Calculations on a sheet of BiSbSe2Te (-2% biaxial strain in its plane) with r²SCAN yield a min. optical phonon freq. at Γ (imag. as negative) of 45.36 cm^-1. Calculations on In2GeSiO7 [Pm] with SevenNet-0 (machine-learned potential) yield a min. optical phonon freq. at Γ (imag. as negative) of -36.52 cm^-1. Calculations on InAlB2N4 [P3m1] with PET-OMat-S (machine-learned potential) yield a min. optical phonon freq. at Γ (imag. as negative) of 46.39 cm^-1. With rev-vdW-DF2, we obtain for SiBr3 [C2/m] (+1.12% shear strain between [100] and [010]) a min. optical phonon freq. at Γ (imag. as negative) of 22.62 cm^-1. With GGA-PBE, we obtain for indium aluminum phosphide (InAlP2) [P-4m2] (+0.5% biaxial strain in the (001) plane) a min. optical phonon freq. at Γ (imag. as negative) of 100.8 cm^-1, an orientationally averaged electronic relative permittivity εr,∞ of 9.479 and an isotropically averaged refractive index n(λ → ∞) of 3.079. Measurements on InAlP2 (alloy, F-43m) find a refractive index of 2.9251 (film, at 1735.21 nm, spectroscopic ellipsometry at 1.735 µm). Calculations on niobium oxide (Nb2O5) [I4/mmm] with GGA-PBEsol yield a min. optical phonon freq. at Γ (imag. as negative) of -177.2 cm^-1. Calculations on Hg2Be2S3Se [P3m1] with GGA-PBE yield a min. optical phonon freq. at Γ (imag. as negative) of 17.62 cm^-1. Calculations on gold scandium oxide (AuScO3) [C2/c] with SevenNet-0 (machine-learned potential) yield a min. optical phonon freq. at Γ (imag. as negative) of 84.07 cm^-1. Calculations on HfZrTi2N4 [Pmmm] (+1.6% biaxial strain in the (010) plane) with GGA-PBEsol yield a min. optical phonon freq. at Γ (imag. as negative) of 80.41 cm^-1. Calculations on zinc-blende GeC [F-43m] (+3.6% uniaxial strain along [111]) with GFN1-xTB (tight binding) yield a min. optical phonon freq. at Γ (imag. as negative) of 544.3 cm^-1. With MACE-MPA-0 (machine-learned potential), we obtain for InGaS3 [R32] a min. optical phonon freq. at Γ (imag. as negative) of 57.53 cm^-1. With vdW-DF-cx, we obtain for hafnium tantalum carbide (HfTa3C4) [Pm-3m] a min. optical phonon freq. at Γ (imag. as negative) of 147.0 cm^-1. With MACE-MPA-0 (machine-learned potential), we obtain for W2GeSiO8 [Cmm2] a min. optical phonon freq. at Γ (imag. as negative) of 123.7 cm^-1. With GGA-PBEsol, we obtain for yttrium platinum indium phosphide (YPt2InP) [P4/nmm] a min. optical phonon freq. at Γ (imag. as negative) of 28.24 cm^-1. Calculations on nickel lead sulfide (NiPbS2) [P-3m1] with MACE-MPA-0 (machine-learned potential) (remark: doubtful: it relaxed to a cell whose proportions differ from the given one's by over 8%) yield a min. optical phonon freq. at Γ (imag. as negative) of 30.46 cm^-1. With SevenNet-l3i5 (machine-learned potential), we obtain for molybdenum tantalum niobium carbide (MoTaNbC3) [I4mm] a min. optical phonon freq. at Γ (imag. as negative) of -86.60 cm^-1. Calculations on iridium nickel germanide (Ir5Ni3Ge4) [Pmm2] with SevenNet-l3i5 (machine-learned potential) (remark: doubtful: it relaxed to a cell whose proportions differ from the given one's by over 8%) yield a min. optical phonon freq. at Γ (imag. as negative) of -60.96 cm^-1. Calculations on Fe2Pt3CoNi2 [Pmm2] with SevenNet-0 (machine-learned potential) yield a min. optical phonon freq. at Γ (imag. as negative) of 61.46 cm^-1. With GGA-PBE, we obtain for iridium nickel silicide (IrNiSi) [F-43m] a min. optical phonon freq. at Γ (imag. as negative) of 181.2 cm^-1. With GGA-PBE, we obtain for ZrSi2 [Fddd] a min. optical phonon freq. at Γ (imag. as negative) of 160.5 cm^-1. Calculations on Cs4TiSnI12 [R-3m] with MACE-MPA-0 (machine-learned potential) yield a min. optical phonon freq. at Γ (imag. as negative) of 12.68 cm^-1. With PET-OMat-S (machine-learned potential), we obtain for ZrSi4C5 [R3m] a min. optical phonon freq. at Γ (imag. as negative) of 42.48 cm^-1. With PBE+D3(BJ), we obtain for zinc blende BP [F-43m] (-0.5% uniaxial strain along [111]) a min. optical phonon freq. at Γ (imag. as negative) of 822.7 cm^-1 and an orientationally averaged electronic relative permittivity εr,∞ of 9.181. Experimentally, unstrained BP (zincblende, F-43m) has an electronic permittivity of 8.6. Calculations on TiCo2Ag [P4/mmm] with MACE-MPA-0 (machine-learned potential) yield a min. optical phonon freq. at Γ (imag. as negative) of 113.9 cm^-1. Calculations on InBAl2As4 [Pm] with PET-MAD-S 1.6 (machine-learned potential) yield a min. optical phonon freq. at Γ (imag. as negative) of 70.26 cm^-1. Calculations on indium gallium antimonide (InGaSb2) [P3m1] with GGA-PBE yield a min. optical phonon freq. at Γ (imag. as negative) of 31.73 cm^-1. With PET-OMat-S (machine-learned potential), we obtain for Ti2PtNiSi4 [Pm] a min. optical phonon freq. at Γ (imag. as negative) of 88.52 cm^-1. With SevenNet-0 (machine-learned potential), we obtain for YbMg2Bi2 intermetallic [P-3m1] a min. optical phonon freq. at Γ (imag. as negative) of 47.84 cm^-1. Calculations on tin oxide (SnO2) [P6_222] with rigid-ion Morse (force field) yield a min. optical phonon freq. at Γ (imag. as negative) of 22.14 cm^-1. Calculations on Zr2NTe [Pmm2] with GGA-PBE yield a min. optical phonon freq. at Γ (imag. as negative) of 97.86 cm^-1. Calculations on Ga2AlAs2Sb [P3m1] (+1% uniaxial strain along [11-20]) with PET-OMat-S (machine-learned potential) yield a min. optical phonon freq. at Γ (imag. as negative) of 46.08 cm^-1. With PET-OMAD-S (machine-learned potential), we obtain for auricupride (AuCu3) a min. optical phonon freq. at Γ (imag. as negative) of 116.3 cm^-1.